Calculated properties

[DD-RSH-CAM with spin-orbit coupling] Ca2TeI2 (#166): calculated band gap = 3.99 eV
[DFT (r2SCAN)] CsAlH4 (#141): calculated band gap = 4.70 eV
[hybrid DFT (HSE06)] HgAs2O3 (#191): calculated band gap = 1.58 eV
[hybrid DFT (HSE06)] Tl3TaTe4 (#217): calculated band gap = 1.94 eV
[DFT (PBE)] CsRh2S2 (#139): calculated band gap = 0.00 eV
[hybrid DFT (HSE06)] CuInSeS (#24): calculated band gap = 1.01 eV; vs experiment: CuInSeS (alloy, I-42d): band gap 1.2 eV
[r2SCAN+U] Sr2CoSbO6 (#2): calculated band gap = 1.65 eV
[DFT (r2SCAN)] La2Pt2InSnGe2 (#71): calculated band gap = 0.00 eV
[DD-r2SCANH with spin-orbit coupling] GaRhCl6 (#43): calculated band gap = 4.58 eV
[HSE06+D3] PbCd(BO3)2 (#148): calculated band gap = 3.09 eV
[hybrid DFT (HSE06)] Mg3AlP3 (#14): calculated band gap = 2.42 eV
[DFT (r2SCAN)] Cu2SiSe3 (#2): calculated band gap = 1.29 eV